{"compound": "GaInO3 II", "method": "r2SCAN+rVV10", "min. optical phonon freq. [cm^-1]": 87, "maximum zone-center phonon frequency with LO-TO splitting [cm^-1]": 681, "total hyperbolic bandwidth [cm^-1]": 170}
{"compound": "BeICl", "space_group": "Cmmm, no. 65", "system": "carriers: holes", "method": "PBEsol, with the gap widened to HSE06's", "optical dielectric constant ε_∞ with the gap opened to match HSE06": 3.2, "ε_static (E_g widened to the HSE06 value)": 4.2}
{"compound": "perovskite RhSmO3", "method": "r2SCAN", "mean atomic volume [Å³/atom]": 12, "observed": "volume = 11.81 Å³/atom (294 K, diffraction)"}
{"compound": "NaUO2(BO3)", "space_group": "Cm", "method": "r2SCAN+rVV10", "remark": "without LO-TO splitting", "highest phonon wavenumber at q = 0 (without LO–TO splitting) [cm^-1]": 1366}
{"compound": "GaNaO2", "space_group": "I-42d, no. 122", "method": "r2SCAN", "ρ_calc [g/cm^3]": 4.04, "E_hull (compound itself excluded from the hull) [meV per atom]": 6, "cohesion energy [eV per atom]": 4.45, "observed": "GaNaO2 (β-NaFeO2 type, Pna21): density = 3.91 g/cm³"}
{"compound": "InTi4MgC2", "space_group": "P-6m2, no. 187", "method": "phonons alone in PBEsol, at 300 K", "electronic mean free path ℓ at room temperature [nm]": 10.3}
{"compound": "SrCaTi2O6", "space_group": "Ama2", "method": "G0W0@r2SCAN (with r2SCAN's spin-orbit coupling added)", "calculated G0W0+SOC direct band gap [eV]": 3.92, "calculated energy of the minimum direct gap above E_g in G₀W₀ with SO coupling [eV]": 0.00}
{"compound": "NaAuIn2", "space_group": "Cmcm", "method": "r2SCAN", "mean atomic volume [Å³/atom]": 23}
{"compound": "GaLaBa2O5", "space_group": "Ama2, no. 40", "method": "r2SCAN", "calculated direct band gap [eV]": 4.37}
{"compound": "AgI3", "space_group": "P-6m2, no. 187", "system": "gap: HSE06, wavelength: 589, thickness: 500", "method": "r2SCAN with independent particles and HSE06's gap, at long wavelengths", "static refractive index in the independent-particle approximation": 2.07, "static birefringence Δn (IPA)": 0.636}
{"compound": "MgBaSi", "space_group": "Pnma, no. 62", "method": "r2SCAN+rVV10", "m_h* along the heaviest direction [mₑ]": 0.45, "energy separation between the highest and second-highest valence bands at the VBM k-point [eV]": 0.16, "minimum interband spacing to the next-higher band over near-edge electron states [eV]": 0.28, "minimum energy spacing between the highest and second-highest valence bands near the band edge [eV]": 0.00, "max(⟨m_e*⟩, ⟨m_h*⟩) [mₑ]": 0.58, "e–h directional contrast": 1.9}
{"compound": "Pb2SeBr2", "space_group": "P-3m1, no. 164", "method": "an optimally tuned hybrid with spin-orbit coupling", "calculated band-gap energy [eV]": 1.7}
{"compound": "Y2GeCl2", "space_group": "R-3m, no. 166", "method": "HSE06", "calculated direct band gap [eV]": 1.03}
{"compound": "PbAgCs2Cl5", "space_group": "Ima2, no. 46", "method": "r2SCAN", "average electron effective mass [mₑ]": 0.52}
{"compound": "InGeSe", "space_group": "R-3m, no. 166", "method": "r2SCAN+rVV10", "calculated Kane parameter E_p for the transition across the lowest direct bandgap [eV]": 2.85, "calculated optical absorption edge minus bandgap [eV]": 0.47}
{"compound": "K3WO3F3", "space_group": "R3", "method": "r2SCAN+rVV10", "maximum Brillouin figure of merit n⁷p²/(ρv) [10⁻⁹ m² s/kg]": 80.8, "pressure derivative of the average refractive index (dn/dP) [10⁻³ per GPa]": 10.12, "largest stress-optical coefficient [per TPa]": 4.16, "max. AOFM for longitudinal acoustic waves [10⁻¹⁵ s³/kg]": 4.70}